First-principles data

| formula | symmetry | experiment | functional | volume [Å^3/atom] |
|---|---|---|---|---|
| LuOI | C2/m | LuOI (P4/nmm): volume = 22.80 Å³/atom (293 K, diffraction) | r²SCAN+D4 | 25 |
| cubic Y2CaO4 | Fd-3m, no. 227 | - | r2SCAN meta-GGA | 16 |
| Pb3Ti2O7 | Cmc21 | - | r²SCAN+rVV10 | 14 |
| Ba3Sc2H2O5 | I4/mmm | - | r²SCAN+rVV10 | 16 |
| Na3Pt4B2 | Amm2 | - | DFT (PBEsol) | 17 |
| trigonal NiAs2O6 | P-31m, no. 162 | - | r²SCAN+U | 10 |
| K2Cu2Te5 | Cmcm | - | r²SCAN+rVV10 | 29 |
| tetragonal BiY2I | P4/mmm, no. 123 | - | r2SCAN meta-GGA | 31 |
| Zn2GeSiAs4 | I-4 | - | r²SCAN+rVV10 | 22 |
| tetragonal HgCu2Se2 | P-4m2, no. 115 | - | r²SCAN+rVV10 | 21 |
| rhombohedral Sn6AgAs2P | R-3m, no. 166 | - | r²SCAN+rVV10 | 24 |
| TaNb2GaC2 | P63/mmc | - | r2SCAN meta-GGA | 13 |